Simulation summary

| Crystal | Space group | Functional | Bulk modulus [GPa] | measured |
|---|---|---|---|---|
| Hg2GeTe4 | I-42m | r2SCAN+rVV10 | 28 | - |
| B27 hafnium monoboride | - | r²SCAN | 204 | - |
| La4Mg3O9 | Cc | r²SCAN | 105 | - |
| Zr4Pd2O | Fd-3m | PBEsol | 163 | - |
| Zr3Ge2 | P4/mbm | r²SCAN | 130 | - |
| DyPd7Au4 | P-1 | r²SCAN | 158 | - |
| KLi2BO3 | Pmmn | r²SCAN | 50 | - |
| GdNiGa2 | Cmmm | r²SCAN | 102 | - |
| calcium thioaluminate | P-3m1 | r2SCAN+rVV10 | 41 | - |
| Mn3GaC | Pm-3m | r²SCAN | 115 | - |
| TaNb6Sb | Pm-3 | PBEsol | 187 | - |
| In2IrO6 | P321 | r²SCAN | 165 | - |
| zinc-blende InSb | F-43m | LDA | 46 | bulk modulus = 46.2 GPa |
| GdFe2Si2 | I4/mmm | r²SCAN | 126 | - |
| Li4Ni3Sn3Nb2O16 | Cm | r2SCAN+U | 135 | - |
| ordered Cd0.25Zn0.75S | P-43m | r2SCAN+rVV10 | 76 | - |
| Bi4O7 | P-1 | r²SCAN | 80 | bulk modulus = 101 GPa (synchrotron powder XRD in a diamond anvil cell) |
| Zr2ZnN | Cmcm | PBEsol | 153 | - |
| NdCoB5O10 | P21/c | r2SCAN+U | 164 | - |
| La3Pd2Cu3 | Cmcm | r²SCAN | 64 | - |
| liberite (lithium beryllium silicate) | - | r2SCAN+rVV10 | 119 | - |
| RbGeS2 | Pnma | r²SCAN | 18 | - |
| Pt3TlAs | P4/nmm | r2SCAN+rVV10 | 148 | - |
| Cu2HgSiS4 | Pmn21 | r²SCAN | 79 | - |
| perovskite thulium manganite | - | r²SCAN | 180 | - |
| Fe4Pt5Zn | P4/mmm | r²SCAN | 214 | - |
| Sc4BiS2 | Pnma | r²SCAN | 87 | - |
| Y2Rh3Ge | R-3m | r²SCAN | 148 | - |
| Hf24MnGe15 | Imm2 | r²SCAN | 140 | - |
| YRh3P2 | C2/m | r²SCAN | 188 | - |
| RaSrAuSi3 | Fmmm | r²SCAN | 64 | - |
| Cd2ZnS3 | Cmc21 | r2SCAN+rVV10 | 68 | - |